DFT results

Task: estimate the r²SCAN+rVV10 result for KN3 (C2/m).
Answer: calculated electronic band gap 4.70 eV

Q: What does HSE give for Hf2N2S (#164)?
A: The calculated electronic band gap is 1.76 eV.

Task: estimate the r²SCAN result for LiFeAl2 (P4/mmm).
Answer: calculated electronic band gap 0.00 eV

Task: estimate the GW (G0W0 from r²SCAN) result for NSi (#36) (start: r²SCAN).
Answer: calculated electronic band gap 3.21 eV

Q: What does HSE give for AlBiGaSb (#160)?
A: The calculated electronic band gap is 0.40 eV.

Q: What does r²SCAN+rVV10 give for AsK2Li (#63)?
A: The calculated electronic band gap is 1.15 eV.

Task: estimate the GW (G0W0 from r²SCAN) result for CaLi2O4Si (#121).
Answer: calculated electronic band gap 8.62 eV

Q: What does HSE give for LaO3PdRb (#12)?
A: The calculated electronic band gap is 2.14 eV.

Q: What does HSE give for LiAgF4 (C2/m)?
A: The calculated electronic band gap is 2.91 eV.

Task: estimate the r²SCAN result for In3Sr (#221).
Answer: calculated electronic band gap 0.00 eV

Q: What does HSE give for AlBNa2S4 (#82)?
A: The calculated electronic band gap is 4.78 eV.

Task: estimate the r²SCAN result for BiCsO4Rb2 (#31).
Answer: calculated electronic band gap 2.32 eV

Q: What does HSE give for CaHIO (#12)?
A: The calculated electronic band gap is 4.94 eV.

Q: What does HSE give for Cd2HgS3 (#156)?
A: The calculated electronic band gap is 1.34 eV.

Q: What does an optimally tuned hybrid with spin-orbit coupling give for Li2O3Sn (#15)?
A: The calculated electronic band gap is 5.67 eV.

Task: estimate the r²SCAN+D4 result for AgAlS2 (#72).
Answer: calculated electronic band gap 1.91 eV
When AgAlS2 (chalcopyrite, I-42d) is measured, the band gap is 3.13 eV.

Q: What does HSE give for Zn2P2Se6 (P-1)?
A: The calculated electronic band gap is 2.40 eV.

Task: estimate the HSE result for Ag4I4PbS (#186).
Answer: calculated electronic band gap 2.06 eV

Task: estimate the HSE result for CNa2O3 (#12).
Answer: calculated electronic band gap 5.79 eV

Task: estimate the r²SCAN result for TlInPb2 (P4/mmm).
Answer: calculated electronic band gap 0.00 eV

Task: estimate the r²SCAN result for BaCaPt (Pnma) (no spin).
Answer: calculated electronic band gap 0.00 eV

Task: estimate the r²SCAN result for FNbO2 (#187).
Answer: calculated electronic band gap 2.68 eV
In experiments on FNbO2 (alloy, Pm-3m), the band gap is 3.29 eV (UV-vis diffuse reflectance).

Task: estimate the r²SCAN result for InTe (#160).
Answer: calculated electronic band gap 0.86 eV
In experiments on InTe (tetragonal TlSe-type, I4/mcm), the band gap is 0.4 eV (77 K, scanning tunnelling spectroscopy).

Q: What does HSE give for Ge3PbTe4 (#160)?
A: The calculated electronic band gap is 1.01 eV.

Q: What does HSE give for Sc2Zr4O2Se9 (C2/m)?
A: The calculated electronic band gap is 1.10 eV.

Task: estimate the HSE result for Cs2LiCl3 (Cmcm).
Answer: calculated electronic band gap 6.63 eV

Q: What does HSE give for F6PtRb2 (#164)?
A: The calculated electronic band gap is 4.93 eV.

Q: What does HSE give for O3Rb2Sn (#63)?
A: The calculated electronic band gap is 4.01 eV.

Q: What does HSE give for CdRbSb (#129)?
A: The calculated electronic band gap is 0.14 eV.

Q: What does r²SCAN+rVV10 give for WTeO5 (P21)?
A: The calculated electronic band gap is 2.77 eV.

Q: What does HSE give for P2Sn2Sr (#166)?
A: The calculated electronic band gap is 0.10 eV.

Task: estimate the GGA-PBEsol result for ordered Mg1.5Cd1.5Ag6Al (#155).
Answer: calculated electronic band gap 0.00 eV